Computed values

crystal; symmetry; system; functional; remark; result; experiment
orthorhombic molybdenum indium oxide (MoInO4); Cmmm; -; HSE06 hybrid DFT; -; total magnetic moment per atom 0.17 Bohr magnetons per atom; -
trigonal In2B2N3As; P3m1; -; SCAN; doubtful; density of states N(E) averaged over approximately E_F ± 0.2 eV 0.405 states/eV per atom; -
tetragonal barium titanium tin oxide (Ba2TiSnO6); P4/mmm; uniaxial [001] strain of +1.5%; DFT-LDA; -; calculated direct band gap 2.029 eV; -
monoclinic AsOF; P2_1; +1% (010) biaxial strain, out-of-plane dimension fixed; rev-vdW-DF2; -; "mean nearest-neighbour distance 1.813 angstrom; shortest F–X distance (X in the first shell) 1.823 angstrom; longest F–X distance (X = first-shell neighbor) 1.823 angstrom"; -
tetragonal CaTeO4 (calcium tellurate); I4_1/a; -; DFT (PBEsol); -; static dielectric constant κ 16.6; -
Zn2HgTe3; P1; +1.2% uniaxial strain along [001]; SevenNet-l3i5+D3(BJ) (machine-learned potential); -; average volume per atom 27.2 A^3/atom; -
BaV5O8; P4/m; -; PET-MAD-S 1.6 (machine-learned potential); -; bulk modulus B_0 192 GPa; -
tetragonal barium tin chloride (BaSnCl4); P4/mmm; -; DFT-LDA; -; Debye characteristic temperature from elastic data 202.5 K; -
InAlAs2; P3m1; -; r2SCAN meta-GGA; -; "unit-cell edge length a 4.151 angstrom; c-axis length 6.848 angstrom; theoretical density 4.739 g/cm³; mean nearest-neighbour distance 2.504 angstrom"; -
cubic BaNbO3; -; -; DFT (PBEsol); -; bulk modulus B_0 187 GPa; -
triclinic C42F28; P-1; -; SevenNet-0+D3(BJ) (machine-learned potential); doubtful: it relaxed to a cell whose proportions differ from the given one's by over 8%; average volume per atom 12.3 A^3/atom; -
tetragonal lanthanum platinum tin silicide (LaPtSn2Si); I4mm; -; r²SCAN+SOC; -; calculated E_g 0.00 eV; -
orthorhombic intermetallic MoWCo4Ni2; Cmmm; -; r2SCAN meta-GGA; -; average volume per atom 11.4 A^3/atom; -
SiP2O7; P63/m; +2% biaxial strain in the (0001) plane, other dimensions held; DFT (PBEsol); -; static dielectric constant κ 6.0; -
BaAg2SiSe2Te2; Fmm2; -; DFT (PBEsol); -; calculated direct band gap 0.368 eV; -
PuRu; Pm-3m; +2.4% uniaxial strain along [110], other dimensions held; DFT (PBEsol); doubtful; "mean nearest-neighbour distance 2.877 angstrom; shortest Pu–X distance (X in the first shell) 2.877 angstrom; longest Pu–X distance (X = first-shell neighbor) 2.923 angstrom"; -
orthorhombic intermetallic Ba3Pd2Ag2; Immm; -; PET-OMat-S (machine-learned potential); without LO-TO splitting; highest-frequency Γ mode without LO–TO splitting 136 cm^-1; -
orthorhombic sodium cadmium indium sulfide (NaCd2InS4); Fmm2; -; HSE06 hybrid DFT; -; calculated E_g 2.62 eV; -
tetragonal ordered In0.75Ga0.25Sb; I-42m; uniaxial [110] strain of -2%; MS1; -; average volume per atom 33.2 A^3/atom; -
orthorhombic tridymite (silicon dioxide); C222_1; +0.8% equibiaxial strain in (010); HSE06 hybrid DFT; -; "unit-cell edge length a 5.084 angstrom; unit-cell parameter b 8.860 angstrom; c-axis length 8.423 angstrom; theoretical density 2.104 g/cm³; mean nearest-neighbour distance 1.605 angstrom; shortest Si–X distance (X in the first shell) 1.602 angstrom"; "SiO2 (C2221): a = 5.034, b = 8.755, c = 8.212 Å (diffraction, on the paper's own axes); unstrained SiO2 (α-tridymite, C2221): density 2.26 g/cm³ (natural mineral)"
orthorhombic B7N3P3As; Imm2; uniaxial [001] strain of +0.8%; GFN1-xTB (tight binding); -; average volume per atom 9.4 A^3/atom; -
Sn3Pt2Te10; P-3m1; -; SevenNet-l3i5 (machine-learned potential); doubtful: it includes the strain energy of another functional's geometry; enthalpy of formation -0.22 eV/atom; -
Pb3HgS3Se; R3m; -; PET-OMAD-S (machine-learned potential); -; "C11 30.26 GPa; C12 90.38 GPa; C13 46.55 GPa; C33 78.36 GPa; C44 -31.07 GPa"; -
perovskite magnesium metagermanate; -; -; r²SCAN+D3(BJ); -; calculated E_g 3.99 eV; MgGeO3 (Pbca): optical gap 5.68 eV (polycrystal, 295 K, diffuse reflectance)